Computed values

## MnRuAs (space group P-62m), -3% biaxial strain in the (0001) plane
SevenNet-l3i5 (machine-learned potential) results
atomic volume: 14.5 Å^3/atom
measured: unstrained MnRuAs (P-62m): volume = 14.76 Å³/atom (diffraction)

## InGa3P4 (space group R3m), +2.4% biaxial strain in the (11-20) plane, other dimensions held
GGA-PBEsol results
electron effective mass m*: 0.07 m_e

## In$_2$Ga$_2$Se$_3$Te (space group P3m1)
HSE results
calculated energy band gap: 0.58 eV

## GaAlO$_3$ (space group R3m), -1.6% biaxial strain in the (11-20) plane
GGA-PBE results
atomic volume: 9.7 Å^3/atom

## HInO2 (space group Pmn21)
r²SCAN results
atomic volume: 10.0 Å^3/atom
measured: volume = 9.80 Å³/atom (diffraction)

## NbAlC$_2$ (space group P4/mmm)
PET-OMat-S (machine-learned potential) results
compression modulus: 242 GPa

## GaH$_2$F (space group P4/mmm)
SCAN results
atomic volume: 11.1 Å^3/atom

## Hf2VMoSi4 (space group Pmmm)
r²SCAN results
remark: doubtful: it includes the strain energy of another functional's geometry
heat of formation: -0.23 eV/atom